First-principles data

According to DFT-HSE06, tantala (Ta₂O₅) (C2/c, no. 15) has a calculated direct band gap of 4.76 eV. Experiment gives Ta2O5 (Amm2) a band gap of 4.0 eV (powder, diffuse reflectance).
At the DFT-r2SCAN level, β-gallium(III) oxide (no spin) shows a V/N of 10 Å³/atom. Measurements on Ga2O3 (C2/m) find a volume of 10.44 Å³/atom (273 K, diffraction).
At the r2SCAN+U level, Ti2O3 (Cmcm) shows a density ρ of 4.36 g/cm^3. In the lab, Ti2O3 (trigonal, R-3c) shows a density of 4.6 g/cm³.
At the DFT-r2SCAN level, a neutral oxygen monovacancy (V_O) in quadruple perovskite Ru₄Cu₃NaO₁₂ (O-rich) shows a defect formation enthalpy ΔHf of 3.6 eV.
At the DFT-r2SCAN level, Al₂Ru₃Sc (P3̄m1, no. 164) (remark: the magnetic order is undecided) shows a magnetization M of 0.1 μB per atom.
At the DFT-HSE06 level, Bi₄TiBa₄ (P4̄3n, no. 218) shows a calculated electronic band gap of 1.4 eV.
According to r2SCAN+U, Co₅Ni₁₈O₂₄ (P3̄m1, no. 164) has a V/N of 9 Å³/atom.
According to DFT-r2SCAN, a Ga₄In₂₀PdRh₁₁Te₄(301) slab (Amm2, no. 38) (remark: on the Ga side of (301), C next to Rh, O to Ga and In) has a kinetic barrier to dissociative adsorption of CO₂ gas with the r2SCAN meta-GGA of 0.59 eV, a CO₂ dissociation barrier relative to the adsorbed molecule at the r2SCAN level of 0.77 eV, a DFT-r2SCAN transition-state energy for bond cleavage in CO₂ of 0.59 eV and a r²SCAN co-adsorption energy of adjacent CO₂ fragments of -0.24 eV.
At the HISS level, Be₄ZnS₅ (I4̄, no. 82) shows a band gap calculated with HISS of 4.66 eV and a calculated excess of the smallest direct bandgap over the fundamental bandgap at the HISS level of 0.49 eV.
At the DFT-r2SCAN level, GaNi₃Sb (P6̄m2, no. 187) shows a shear modulus of elasticity of 70 GPa and an E-modulus of 182 GPa.
According to DFT-r2SCAN, RhRu₁₅Si₁₆ (Fm3̄m, no. 225) has a shear modulus of elasticity of 131 GPa and an E-modulus of 341 GPa.
At the DFT-r2SCAN level, Zr3N4 (Cmcm) shows a magnetization M of 0.0 μB per atom.
According to r2SCAN+rVV10, a neutral Pb vacancy in PbHgS2 (R-3m) has a M_tot(with vacancy) − M_tot(pristine) of 0.00 μB.
At the DFT-r2SCAN level, epsilon-SnCu₃ (Pmmn, no. 59) shows a magnetization M of 0.0 μB per atom.
According to DFT-r2SCAN, a LTT NiLa₂O₄(113) slab has an ionization potential of 4.2 eV.
According to r2SCAN+rVV10, ordered RuTe₁.₆₂₅S₀.₃₇₅ (R3, no. 146) has a density ρ of 8.55 g/cm^3, an energy relative to the most stable decomposition products of 76 meV per atom and a cohesive energy of 4.37 eV per atom.
According to DFT-PBEsol, BaZnAl4Si2 (P4/mmm) has a bulk elastic modulus of 53 GPa.
At the DFT-r2SCAN level, Y2Zr5O13 (P1) shows a heat of formation of -3.8 eV per atom.
According to DFT-r2SCAN, Ir₃TiGa₂O₁₂ (Cmmm, no. 65) has a largest site-resolved magnetic moment of 0.61 μB, a saturation magnetic polarisation Js of 0.00 T and a spin polarization ratio at the Fermi energy (absolute value) of 0.00 %.
At the DFT-HSE06 level, Bi₂BaO₆ (P3̄1m, no. 162) shows a magnetization M of 0.0 μB per atom.
At the a calculation of Ce³⁺'s light (PBEsol ΔSCF and a learned potential's force constants) level, Al₇Gd₄Ca₂Si₃O₂₃N (C2, no. 5) shows a linewidth of each of the two Ce(III) emission sub-bands at 300 K of 241 meV.
At the DFT-r2SCAN level, SrCuN (Pnma) shows a magnetization M of 0.0 μB per atom.
According to DFT-HSE06, TiCdCu₂O₄ (P2/c, no. 13) has a calculated direct band gap of 2.69 eV, a calculated band gap with SOC of 2.62 eV, a density ρ of 5.66 g/cm^3 and an energy relative to the most stable decomposition products of 43 meV per atom.
According to r2SCAN+rVV10, a GaCu₂BTe₄(110) slab (I4̄, no. 82) has a surface energy γ of 0.5 J/m2.
According to RPBE, the (110) surface of Mg4Ni4RuRh3In4 (P-43m) (remark: on the Mg2Ni2RuRhIn2 side of (110), next to Mg, Ni and Ru) has an activation barrier Ea for dissociating gaseous N₂ on the surface, calculated with the RPBE functional of 1.94 eV, a ΔE‡(N₂* dissociation, RPBE) of 2.76 eV and a RPBE energy of the N₂ dissociation transition state relative to the gas-phase molecule and clean surface of 1.94 eV.
At the DFT-r2SCAN level, Sr₂Si₃O₈ (P2₁/c, no. 14) shows an electron self-trapping energy of 0.51 eV and an energy of the self-trapped electron level below the conduction band edge of 3.55 eV.
At the DFT-r2SCAN level, Cr₂AlY₂F₁₅ (R3̄c, no. 167) shows a bulk elastic modulus of 17 GPa.
At the HSE06 with spin-orbit coupling level, Ba3SiTeSe4 (I4/mcm) shows an Eg,dir − Eg (HSE06+SOC) of 0.00 eV and a spin–orbit lowering of the HSE06 gap Eg of 0.05 eV.
According to DFT-r2SCAN, CuAl2-type diiron boride has a calculated electronic band gap of 0.0 eV. Measurements on Fe2B (I4/mcm) find a band gap of 0 eV (a metal, no gap).
At the DFT-HSE06 level, ThCa₂₆C₂₇Se₉ (P6̄m2, no. 187) (carriers: holes) shows a smallest eigenvalue of the HSE06 hole effective mass tensor of 0.52 m_e, an assured hole DOS mass mdh calculated with the HSE06 hybrid functional of 2.83 m_e, a valence-band Nv*K* at the HSE06 level of 3.0, an assured HSE06 complexity factor for holes of 2.7 and a smallest HSE06 direct gap between the top two valence bands near the band edge of 1.23 eV.
According to DFT-r2SCAN, an In₄Pt₂Y₅(010) slab (Pbam, no. 55) has a surface energy γ of 1.2 J/m2.
According to DFT-PBEsol, Rh₇Mg₄Ge₆ (Im3̄m, no. 229) has a shear modulus of elasticity of 59 GPa and an E-modulus of 156 GPa.